According to vdW-DF3-opt2, dolerophanite (copper oxysulfate) (remark: in its own antiferromagnetic order) has a net magnetic moment of 0.00 μB per atom. Experimentally, CuS0.5O2.5 (alloy, C2/m) has a saturation moment per atom of 0.0575 μB (along b, 1.5 K, neutron diffraction). At the r²SCAN+D3 level, Heusler Co₂FeGa shows a net magnetic moment of 1.28 μB per atom. In experiments on it, the saturation moment per atom is 1.26 μB. At the DFT-HSE06 level, perovskite potassium copper fluoride (space group I4/mcm, #140) (remark: in its own antiferromagnetic order) shows a net magnetic moment of 0.00 μB per atom. At the optB88-vdW level, cubic GdRh₂ (space group Fd-3m, #227) shows a net magnetic moment of 2.32 μB per atom. In the lab, it shows a saturation moment per atom of 2.27 μB (cubic Laves). According to RPBE, cubic EuTiO₃ (europium titanate) (space group Pm-3m, #221) (remark: in its own antiferromagnetic order) has a net magnetic moment of 0.00 μB per atom. When EuTiO3 (perovskite, slightly tetragonal at low temperature, I4/mcm) is measured, the saturation moment per atom is 1.346 μB (powder, SQUID magnetometry). At the rev-vdW-DF2 level, brownmillerite dicalcium ferrite (remark: in its own antiferromagnetic order) shows a net magnetic moment of 0.00 μB per atom. According to r²SCAN-L, C15 Laves phase CeIr₂ has a net magnetic moment of 0.00 μB per atom. According to RPBE, tetragonal CoGa₃ (space group P4₂/mnm, #136) has a net magnetic moment of 0.00 μB per atom. According to RPBE, UAl3 (space group Pm-3m) (remark: in its own antiferromagnetic order) has a net magnetic moment of 0.00 μB per atom. At the RPBE level, 1T-vanadium(II) chloride (remark: it relaxed far from the starting structure; in its own antiferromagnetic order) shows a net magnetic moment of 0.00 μB per atom. At the RPBE level, pyrite-type manganese ditelluride (space group Pa-3, #205) (remark: in its own antiferromagnetic order) shows a net magnetic moment of 0.00 μB per atom. According to PBE+D3, delta-titanium nitride has a net magnetic moment of 0.00 μB per atom. At the BEEF-vdW level, cubic GdB₆ (gadolinium hexaboride) (space group Pm-3m, #221) (remark: in its own antiferromagnetic order) shows a net magnetic moment of 0.00 μB per atom. At the revPBE level, CuAl2-type dimanganese boride (remark: in its own antiferromagnetic order) shows a net magnetic moment of 0.00 μB per atom. At the SCAN level, La3Si2 (space group P4/mbm) shows a net magnetic moment of 0.17 μB per atom. At the LAK level, cubic LaV₂Al₂₀ (space group Fd-3m, #227) shows a net magnetic moment of 0.00 μB per atom.